Calculated properties

Formula	Space group	System	Theory	Remark	Magnetic moment [μB/atom]	experimental value
(001)-oriented perovskite InCrO3 surface	-	t_film = 5.2 Å	r2SCAN	not the ground state	0.60	-
ScTiCo2	P4/mmm	-	PBEsol+SOC	-	0.27	-
KLiMnCl6	P312	-	r²SCAN+rVV10	-	0.33	-
SnIrPtO6	Cm	-	TASK	-	0.11	-
FePd4Co3Pt	Cm	-	HSE06	-	1.30	-
(001)-oriented clinopyroxene SrCoGe2O6 surface	-	t_film = 7.9 Å	r2SCAN	-	0.30	-
Co2IrPtAl12	Pm	-	PBEsol	-	0.12	-
(11-20)-oriented TiCoAl2 surface	R-3m	t_film = 6.9 Å	r²SCAN+rVV10	-	0.58	-
FeNiCu2	P4mm	-	PBEsol	-	0.75	-
(0001)-oriented Fe3As surface	P63/mmc	t_film = 8.4 Å	HSE06	-	2.30	-
PrCu9Cd2	P4/mbm	-	r2SCAN	-	0.20	-
(100)-oriented zircon-type GdVO4 surface	-	t_film = 10.8 Å	HSE06	-	1.17	-
(001)-oriented Mg4Co surface	C2/c	t_film = 7.8 Å	r2SCAN	-	0.24	-
(11-20)-oriented Mn2Fe4Ni surface	R-3m	t_film = 6.0 Å	PBEsol	doubtful	0.07	-
NiGaO3	-	(001)-cut slab, film thickness ca. 9 Å, {0001} surface in the underlying hexagonal setting	r2SCAN	-	0.20	-
(100)-oriented Mn2Co3Al surface	Cmmm	t_film = 7.9 Å	r2SCAN	-	1.75	-
(100)-oriented CoNi3 surface	Imm2	t_film = 6.1 Å	LDA	-	0.97	-
(010)-oriented Fe2Nb2O7 surface	C2/m	t_film = 12.1 Å	HSE06	-	0.73	-
RhCo2Ni	P4mm	-	PBEsol	-	1.12	-
(010)-oriented Fe4Pd3Ni surface	C2/m	t_film = 4.1 Å	r2SCAN	-	1.84	-
WIr2Co	Ama2	-	HSE06	-	0.41	-
(001)-oriented Ca2FeN2 surface	C2/m	t_film = 5.6 Å	PBEsol	not the ground state	0.39	-
Fe4CoSi	P4/mmm	-	HISS	-	2.13	-
RhPt4	-	(110)-cut slab, ~9 Å thick ({210} of the parent cubic lattice), outermost Pt replaced by Ni	PBEsol	doubtful	0.23	-
Ru2Ir2Co3	Cm	-	r2SCAN	-	0.90	-
(001)-oriented Ir6CoGa5 surface	Immm	t_film = 6.4 Å	r2SCAN	-	0.27	-
XA-type Fe2CoSi	-	-	HISS	-	1.52	saturation moment per atom = 1.22 μB (polycrystal, 5 K, SQUID magnetometry at 5 T)
CrTeSe4	P2/m	-	r²SCAN+rVV10	-	0.37	-
(10-10)-oriented FeCo3Ni3 surface	P63/m	t_film = 11.3 Å	PBEsol	-	1.40	-
(001)-oriented MnPd10 surface	C2/m	t_film = 11.8 Å	HSE06	-	0.76	-
Rb2IrClBr5	I4mm	-	HSE12	-	0.11	-
(100)-oriented VCoPtPd surface	I-4m2	t_film = 3.7 Å	PBEsol	doubtful	0.01	-